According to PET-OMat-S (machine-learned potential), Ta$_{2}$NbC$_{3}$(10$\bar{1}$0) (P$\bar{3}$m1) (8.2 Å film) has a surface energy of 3.03 J/m². According to GGA-PBE, Mn2SbBi (P-6m2) has a density of states within about 0.2 eV of the Fermi level of 0.538 states/eV per atom, a spin polarisation near the Fermi level of 0.78 % and a largest spin moment on one atom of 3.419 μB. At the PET-OMAD-S (machine-learned potential) level, PtPdSi2 (Pmc21) shows an energy of formation of -0.68 eV per atom. At the rSCAN level, the neutral F interstitial ($\mathrm{F_{i}}$) in Ga$_{2}$Al$_{3}$As$_{5}$ (Cm) (30-atom cell, from the pure elements) (remark: doubtful: it includes the strain energy of another functional's geometry) shows a defect formation energy of -2.41 eV. According to RPBE, Ag$_{4}$Pb$_{2}$SiGeS$_{8}$ (C2) has a density of states within about 0.4 eV of the Fermi level of 0.118 states/eV per atom. According to GGA-PBE, a substitutional Bi impurity ($\mathrm{Bi_{S}}$) in S (P3$_{2}$21) (1 in 27) has a net spin moment of the cell of 0.999 μB and a largest spin moment on one atom of 0.383 μB. At the r²SCAN level, RuCoNi(11$\bar{2}$0) (P3m1) (3.8 Å film) shows a density of states within about 0.2 eV of the Fermi level of 1.149 states/eV per atom, a spin polarisation near the Fermi level of -35.29 % and a largest spin moment on one atom of 2.030 μB. According to LDA, Sn$_{3}$Ge$_{9}$Si$_{4}$ (P3m1) (remark: doubtful: it includes the strain energy of another functional's geometry) has an energy of formation of 0.09 eV per atom. At the PBE+D3(BJ) level, an isolated sheet of SnTaVS$_{6}$ (P312) (1 layer) shows a density of states within about 0.2 eV of the Fermi level of 0.626 states/eV per atom, a spin polarisation near the Fermi level of 62.25 % and a largest spin moment on one atom of 1.284 μB. At the PBE0@PBE level, β-NaFeO2-type MgSiN$_{2}$(100) (5.3 Å film) shows a calculated band gap of 4.23 eV. Experimentally, bulk MgSiN2 (wurtzite-type superstructure, orthorhombic, Pna21) has a band gap of 5.6 eV (powder, X-ray absorption and emission spectroscopy). At the PBE0@PBE level, the (110) surface of zinc-blende GaP (F-43m) (11.7 Å film) shows an ionization potential of 6.11 eV. When it is measured, the ionisation energy is 5.95 eV ((110) face). According to LDA, BiSb$_{5}$Te$_{5}$Se (P3m1) has an energy of mixing from Bi6Te5Se and Sb6Te5Se in the P3m1 structure of 10.94 meV/atom.